When In4PAs3 in R3m is calculated with GGA-PBE, the crystallographic density D_x is 5.149 g/cm³, the nearest-neighbor distance averaged over all atoms is 2.641 Å, the lattice constant a is 4.338 Å, the c-axis length is 42.46 Å and the average nearest-neighbor distance at the 4-coordinate In site is 2.656 Å.
When HfSiC2 in P3m1, trigonal (biaxial ε_∥ = -1.5%, (0001) plane) is calculated with WC, the hole conductivity effective mass (directional harmonic mean) is 1.353 m_e.
When InBSb2 in P-4m2 is calculated with LDA, the Debye temperature (elastic) is 259.1 K.
When a sheet of WReS4 (-1% uniaxial strain in its plane, at right angles to a shortest lattice vector) is calculated with GGA-PBE, the work function φ is 4.26 eV.
When Si2CGe in P3m1, trigonal (biaxial ε_∥ = -0.8%, (11-20) plane) is calculated with PET-OMat-S (machine-learned potential), the energy difference ΔE with respect to the unstrained lattice is 1.336 meV per atom and the mean in-plane stress σ_∥ (positive = tensile) is -1.768 GPa.
When Zn2Cd2S3Se in P3m1, trigonal (+1% uniaxial deformation along [0001]) is calculated with PBE+D4, the volume per atom is 23.2 Å3/atom.
We ran r²SCAN on NbCr3KO9 in Pmn21, orthorhombic and found that its largest on-site spin moment is 2.370 μB.
When NbTaHf2C4 in I4/mmm, tetragonal is calculated with MS2 (remark: doubtful: it includes the strain energy of another functional's geometry), the enthalpy of formation is -0.80 eV per atom.
When NbVSe4 in P-6m2, hexagonal is calculated with rSCAN, the electronic density of states near the Fermi level (within about 0.2 eV) is 0.454 states/eV per atom, the spin polarization near the Fermi level is 9.92 % and the largest on-site spin moment is 1.074 μB.
We ran GGA-PBE on Hf2TiC2N in P3m1 and found that its volume per atom is 11.6 Å3/atom.
When W4Se7Te in P3m1 is calculated with PBE0@PBE, the calculated energy band gap is 1.74 eV.
We ran PET-OMAD-S (machine-learned potential) on In2PN in P-4m2, tetragonal and found that its lowest q = 0 optical phonon frequency ν_opt (minus sign if imaginary) is 90.00 cm⁻¹.
We ran RPBE on Mo4Cu4NaK3N8 in I-4m2, tetragonal (at a pressure of 1.5 GPa) and found that its electronic density of states near the Fermi level (within about 0.4 eV) is 0.566 states/eV per atom.
As measured, VSeO4 (P21/c) has a = 4.017, b = 9.788, c = 8.001 Å (on the paper's own axes). When VSeO4 in P21/c, monoclinic is calculated with PBE+U, the lattice constant a is 3.932 Å, the cell parameter along the b axis is 10.02 Å, the c-axis length is 8.207 Å and the cell angle beta (conventional cell) is 98.50 °.
When CrMn3O8 in C2/m (+0.8% uniaxial strain along [001]) is calculated with optB88-vdW, the electronic density of states near the Fermi level (within about 0.4 eV) is 0.316 states/eV per atom, the spin polarization near the Fermi level is -36.62 % and the largest on-site spin moment is 2.471 μB.
When ZrHfGe2O8 in I-4, tetragonal (biaxial ε_∥ = -1%, (001) plane) is calculated with GGA-PBE (remark: doubtful), the hole conductivity effective mass (directional harmonic mean) is 1.481 m_e.